Computed values

Within HSE06@PBE, cubic spinel Ge3N4 is found to have a computed energy gap of 3.09 eV.

The (100) facet of tetragonal Hf2Pd intermetallic (I4/mmm) (8.2 Å film) was studied in DFT-PBEsol, where its DOS within ~0.2 eV of EF equals 0.792 states/eV per atom.

Within DFT-PBEsol, the (010) facet of orthorhombic yttrium rhenium aluminum antimonide (Y2Re2AlSb) (Amm2) (8.4 Å film) is found to have a WF of 4.13 eV.

The point defect Mg_Ti in orthorhombic titanium tungsten silicide (Ti2WSi6) (C222) (1 in 8) was studied in PET-OMAD-S (machine-learned potential), where its ΔE_sub equals 3.07 eV.

Within DFT (LDA), a (100)-oriented slab of molybdenum oxide (MoO2) (about 9 Å thick) (remark: doubtful) is found to have a magnetic moment per atom of 0.01 μ_B/atom.

Within DFT-PBEsol, the (001) facet of orthorhombic iron boride (FeB) (Cmcm) (8.9 Å film) is found to have a magnetic moment per atom of 0.68 μ_B/atom.

Within hybrid DFT (HSE06), the (11-20) facet of rhombohedral ordered PbS0.5Se0.5 (R-3m) (10.6 Å film) is found to have a conduction band minimum below the vacuum level of 4.20 eV.

Experiment gives bulk ZnSe (wurtzite, P63mc) a band gap of 2.8 eV (0 K, direct). Within HSE06+D3(BJ), the (10-10) facet of wurtzite ZnSe (P63mc) (7.0 Å film) is found to have a computed minimum direct band gap of 2.853 eV.

Within DFT (r2SCAN), the (11-20) facet of trigonal RuCoCu2 intermetallic (P3m1) (7.7 Å film) (remark: doubtful: it includes the strain energy of another functional's geometry) is found to have a surface energy σ of 2.16 J m-2.

Within DFT-PBE, the (100) facet of scrutinyite (PbO2) (7.6 Å film) (remark: doubtful: it includes the strain energy of another functional's geometry) is found to have a surface energy σ of 1.23 J m-2.

The (11-20) facet of trigonal WSiC2 (P3m1) (7.7 Å film) was studied in DFT-PBEsol, where its surface energy σ equals 2.25 J m-2.

Within DFT (r2SCAN), Sn4S5TeSe2 (Cm) is found to have a DOS within ~0.4 eV of EF of 0.079 states/eV per atom.

Ge substituting for Si (10-fold site) in CoCuSi4 (R-3m) (under +4.5% of biaxial strain in the (0001) plane ({111} on the underlying cubic axes), 1 in 16) was studied in SCAN, where its DOS within ~0.4 eV of EF equals 0.316 states/eV per atom.

The (100) facet of tetragonal calcium palladium germanide (CaPd2Ge2) (I4/mmm) (6.5 Å film) was studied in optB88-vdW, where its WF equals 4.19 eV.

Within r2SCAN+rVV10, Bi substituting for Sb in costibite CoSbS (Pmn21) (1 in 8) (remark: doubtful: it includes the strain energy of another functional's geometry) is found to have a ΔE_sub of 0.60 eV.

Within DFT (LDA), the (0001) facet of ilmenite-type LiNbO3 (R-3) (9.2 Å film) is found to have a surface energy σ of 0.39 J m-2.

Within HSE06@PBE, the (001) facet of scheelite-type ZrGeO4 (7.9 Å film) is found to have an ionization potential (IP) of 8.76 eV.

Within DFT (r2SCAN), the (001) facet of tetragonal W4Mo3 intermetallic (I4/mmm) (11.0 Å film) is found to have a surface energy σ of 4.33 J m-2.

Within DFT-PBE, the neutral point defect Pd_In in tetragonal palladium indium antimonide (Pd2InSb) (P4/mmm) (32-atom cell, from the pure elements) (remark: doubtful: it includes the strain energy of another functional's geometry) is found to have a formation enthalpy of -0.19 eV.

monoclinic ordered Ga0.8Al0.2As (Cm) was studied in DFT-PBEsol (remark: doubtful: it relaxed to a cell whose proportions differ from the given one's by over 8%), where its vt (polycrystal) equals 2.901 km/s and its θD from elastic constants equals 337.4 K.

tetragonal SiC (I-4m2) (under -1.2% of biaxial strain in the (001) plane) was studied in DFT-PBE, where its lattice constant a equals 3.060 angstrom and its c-axis length equals 4.414 angstrom.

When Li (Fm-3m) is measured, the volume is 21.35 Å³/atom (diffraction). Li (Fm-3m) was studied in DFT-PBEsol, where its V/N equals 20.4 Å³ per atom.

Within DFT-PBE, the (10-10) facet of 1T-LiTiS2 (5.9 Å film) is found to have a DOS within ~0.2 eV of EF of 0.778 states/eV per atom.

Within HSE06@PBE, a (0001)-oriented slab of gallium oxide (Ga2O3) (about 9 Å thick) is found to have a conduction band minimum below the vacuum level of 3.86 eV.

Measurements on the (0001) surface of Zn (P63/mmc) find a surface energy of 0.4 J/m² (single crystal, (0001) face, 298 K, approximate value, cleavage). Within PET-OMat-S (machine-learned potential), the (0001) surface of hcp Zn (P63/mmc) (7.4 Å film) is found to have a surface energy σ of 0.41 J m-2.

Within DFT-PBE, the (110) facet of half-Heusler LiZnP (18.3 Å film) is found to have a conduction band minimum below the vacuum level of 2.92 eV.

In experiments on SiO2 (quartz, P3121), the mean surface energy is 0.78 J/m² (powder). Within PW91, the (0001) surface of α-quartz SiO2 (P3221) (9.1 Å film) (remark: doubtful: it includes the strain energy of another functional's geometry) is found to have a surface energy σ of 2.33 J m-2.

Within DFT (LDA), the neutral point defect In_As (next to 2 Al and 2 In) in orthorhombic Al3InSb2As2 (Pmm2) (32-atom cell) is found to have a computed electronic gap between occupied and empty levels of 0.000 eV.

Within PBE+D3, the point defect As_Se in a sheet of ordered GeS1.5Se0.5 (1 in 6) (remark: doubtful) is found to have a ΔE_sub of 0.96 eV.

The point defect Si_P in trigonal B3N2P (P3m1) (1 in 4) was studied in DFT (r2SCAN), where its ΔE_sub equals 1.47 eV.

tetragonal copper cobalt sulfide (CuCo2S4) (I41/amd) was studied in DFT-PBE, where its DOS within ~0.4 eV of EF equals 0.455 states/eV per atom.

As measured, SbSeI (Pnma) has a formation enthalpy of -77.31 kJ/mol (powder, 298 K, electromotive force). Within PBE+D3, orthorhombic SbSeI (Pnma) is found to have a ΔEf of -0.46 eV atom⁻¹.